DFT results

| formula | symmetry | case | theory | bulk modulus [GPa] | experiment |
|---|---|---|---|---|---|
| PTaO4 | Cmmm | - | DFT (PBE) | 93 | - |
| hcp Ni | P63/mmc | - | EAM (force field) | 161 | Ni (fcc, Fm-3m): bulk modulus 180 GPa |
| LuHg | Pm-3m | on the lattice of LuAu | PET-MAD-S 1.6 (machine-learned potential) | 117 | - |
| sperrylite (PtAs2) | - | - | DFT (r2SCAN) | 154 | bulk modulus 224 GPa (cubic pyrite, powder, synchrotron X-ray diffraction in diamond anvil cell) |
| monoclinic Br6 K5 Rb1 | C2/m | - | MACE-MPA-0+D3(BJ) (machine-learned potential) | 17 | - |
| tetragonal Ag4 Cl3 F1 | P4/mmm | - | SevenNet-0 (machine-learned potential) | 34 | - |
| M-type LuTaO4 | C2/c | - | PET-OMAD-S (machine-learned potential) | 138 | - |
| tetragonal ordered Sn0.125Si0.875 | I-42m | - | r²SCAN+rVV10 | 90 | - |
| B1 MgS | - | - | DFT-LDA | 78 | bulk modulus 78.9 GPa (powder, high-pressure equation of state) |
| L12 TaIr3 | Pm-3m | - | DFT (PBE) | 330 | - |
| Pd | - | - | DFT (PBE) | 171 | bulk modulus 189 GPa (isothermal) |
| cubic Ag2 Mg3 Se4 | P-43m | - | PBE+D3(BJ) | 49 | - |
| cubic Ag7 Li1 | Fm-3m | cell parameters taken from LiPd7 | GFN1-xTB (tight binding) | 247 | - |
| tetragonal Cu1 In2 P1 S2 | I-4m2 | - | PET-MAD-S 1.6 (machine-learned potential) | 68 | - |
| simple cubic Bi | - | - | DFT (r2SCAN) | 51 | Bi (R-3m): bulk modulus 31.3 GPa (293 K) |
| monoclinic As2 In4 N1 P1 | Cm | - | DFT (PBEsol) | 67 | - |
| monoclinic ordered In0.5Al0.5NO4 | C2 | - | SevenNet-l3i5 (machine-learned potential) | 39 | - |
| hexagonal Co1 Ni1 Ru2 | P-6m2 | - | PET-OMat-S (machine-learned potential) | 233 | - |
| cubic Au1 Ca6 N2 Si1 | Fm-3m | cell parameters taken from Ca6SiGeN2 | MACE-MPA-0 (machine-learned potential) | 42 | - |
| rhombohedral GeSe | - | - | DFT (PBE) | 36 | GeSe (Pnma): bulk modulus 37.9 GPa |
| Ba3Sn2O7 | I4/mmm | - | rigid-ion Morse (force field) | 117 | - |
| trigonal Br2 Ge3 I4 | P-3m1 | - | optB88-vdW | 18 | - |
| orthorhombic Sb2 Te3 | Pnma | - | PET-OMAD-S+D3(BJ) (machine-learned potential) | 37 | Sb2 Te3 (R-3m): bulk modulus 40 GPa (equation of state with B' = 4.0) |
| hexagonal Ga1 P1 | P-6m2 | - | PET-MAD-S 1.6 (machine-learned potential) | 88 | Ga1 P1 (F-43m): bulk modulus 91.43 GPa |
| Al4PAs3 | Amm2 | - | DFT-LDA | 78 | - |
| bcc Fe | - | - | DFT (PBE) | 197 | bulk modulus 169.8 GPa (293 K, soft iron) |
| tetragonal Ag2 Li1 Sn1 | P42/mmc | - | DFT (PBEsol) | 69 | - |
| monoclinic ordered PbZnS0.5Se1.5 | Pm | - | SevenNet-l3i5 (machine-learned potential) | 41 | - |
| tetragonal Al1 Sb2 Tl1 | P-4m2 | - | PET-OMAD-S (machine-learned potential) | 44 | - |
| rhombohedral Al1 O3 Sc1 | R3c | - | PET-OMat-S (machine-learned potential) | 178 | Al1 O3 Sc1 (Pnma): bulk modulus 218 GPa (isothermal equation of state from diffraction to 5.2 GPa) |
| orthorhombic C3 Ta1 Ti1 W1 | Imm2 | - | MACE-MPA-0 (machine-learned potential) | 338 | - |
| NaCl-type CrC | - | - | DFT (PBE) | 241 | - |